{"formula": "trigonal Zr2SSeTe2", "sg": "P3m1", "xc": "LDA+SOC", "theoretical Eg [eV]": 0.0}
{"formula": "cubic Rb2MgCdF6", "sg": "Fm-3m", "xc": "r2SCAN meta-GGA", "theoretical direct gap Eg,dir [eV]": 5.992}
{"formula": "Ti3Mo3AgAl", "sg": "R3", "xc": "DFT (PBEsol)", "elastic stiffness c33 [GPa]": 247.0, "elastic stiffness c44 [GPa]": 78.46, "Voigt-Reuss-Hill Poisson ratio ν_VRH": 0.345, "polycrystalline longitudinal sound velocity [km/s]": 5.832, "aggregate shear-wave velocity VS [km/s]": 2.837, "ΘD (elastic) [K]": 380.2}
{"formula": "Al2STe2", "sg": "I41md", "xc": "DFT (PBEsol)", "average volume per atom [Å^3/atom]": 34}
{"formula": "wolframite-type ScTaO4", "xc": "r2SCAN meta-GGA", "avg. NN distance at the Sc site (8 neighbors) [Å]": 2.391}
{"formula": "tetragonal BeMgSi2P4", "sg": "I-4", "xc": "PET-MAD-S 1.6 (machine-learned potential)", "remark": "without LO-TO splitting", "highest phonon wavenumber at q = 0 (without LO–TO splitting) [cm^-1]": 521}
{"formula": "ScInN2", "sg": "R-3m", "xc": "DFT (PBEsol)", "ΘD (elastic) [K]": 621.7}
{"formula": "orthorhombic GeF2", "sg": "P212121", "xc": "r2SCAN+rVV10", "average volume per atom [Å^3/atom]": 15, "experiment": "volume 16.73 Å³/atom (diffraction)"}
{"formula": "rhombohedral PdPbF6", "sg": "R-3", "case": "(0001) in-plane biaxial strain of -2%", "xc": "HSE06 hybrid DFT", "remark": "doubtful: it relaxed to a cell whose proportions differ from the given one's by over 8%; without LO-TO splitting", "highest phonon wavenumber at q = 0 (without LO–TO splitting) [cm^-1]": 578}
{"formula": "KRb2Cu3P2", "sg": "R-3m", "xc": "DFT (PBEsol)", "wavenumber of the lowest-lying optical phonon at the Brillouin zone centre (negative if imaginary) [cm^-1]": 57.37}
{"formula": "rhombohedral Ca3La2", "sg": "R-3m", "case": "at 2 gigapascals", "xc": "r2SCAN meta-GGA", "remark": "without LO-TO splitting", "highest phonon wavenumber at q = 0 (without LO–TO splitting) [cm^-1]": 170}
{"formula": "Ag2InGaTe4", "sg": "I-42m", "xc": "HISS", "theoretical direct gap Eg,dir [eV]": 0.884, "experiment": "AgGa0.5In0.5Te2 (alloy, I-42d): band gap 1.12 eV (film, 295 K, optical absorption edge)"}
{"formula": "SnSiO4", "sg": "I-4", "xc": "SCAN", "theoretical direct gap Eg,dir [eV]": 4.100}
{"formula": "CuAgCoBr4", "sg": "I-4", "case": "+3% uniaxial strain along [110]", "xc": "DFT (PBEsol)", "average volume per atom [Å^3/atom]": 27}
{"formula": "tetragonal Zr6WPt", "sg": "I4/mmm", "case": "at 1.5 gigapascals", "xc": "PET-OMAD-S (machine-learned potential)", "average volume per atom [Å^3/atom]": 20}
{"formula": "Mo4RhPt3", "sg": "Amm2", "xc": "PET-OMat-S (machine-learned potential)", "Hill shear modulus [GPa]": 131.2, "aggregate Young's modulus Y (VRH) [GPa]": 337.0, "Voigt-Reuss-Hill Poisson ratio ν_VRH": 0.284, "polycrystalline longitudinal sound velocity [km/s]": 5.452, "aggregate shear-wave velocity VS [km/s]": 2.993, "ΘD (elastic) [K]": 401.1}
{"formula": "orthorhombic BaAgGa3", "sg": "Fmm2", "xc": "SOGGA", "average DOS within approximately ±0.4 eV of the Fermi level [states/eV per atom]": 0.427}
{"formula": "KMgAsCl6", "sg": "P312", "xc": "r2SCAN meta-GGA", "wavenumber of the lowest-lying optical phonon at the Brillouin zone centre (negative if imaginary) [cm^-1]": 56.93, "orientationally averaged electronic relative permittivity εr,∞": 3.042, "polarization-averaged long-wavelength refractive index": 1.744, "refractive index difference ne − no": -0.156}
{"formula": "tetragonal Co2Ni2GePb", "sg": "P4mm", "xc": "PBEsol+SOC", "magnetization M [μ_B/atom]": 0.2}
{"formula": "tetragonal Ag3Al5", "sg": "P4mm", "xc": "r2SCAN meta-GGA", "average DOS within approximately ±0.2 eV of the Fermi level [states/eV per atom]": 0.257}
{"formula": "chalcopyrite CuGaS2", "sg": "I-42d", "xc": "DFT (PBEsol)", "theoretical Eg [eV]": 0.8, "experiment": "band gap 2.49 eV"}
{"formula": "orthorhombic Ge3Si", "sg": "Pmma", "case": "(010) in-plane biaxial strain of +1.5%", "xc": "GFN1-xTB (tight binding)", "remark": "without LO-TO splitting", "highest phonon wavenumber at q = 0 (without LO–TO splitting) [cm^-1]": 314}
{"formula": "cubic Pd7Al", "sg": "Fm-3m", "xc": "HSE06 hybrid DFT", "theoretical Eg [eV]": 0.0}
{"formula": "trigonal Ti3V3Al2C4", "sg": "P-3m1", "xc": "DFT (PBEsol)", "theoretical Eg [eV]": 0.0}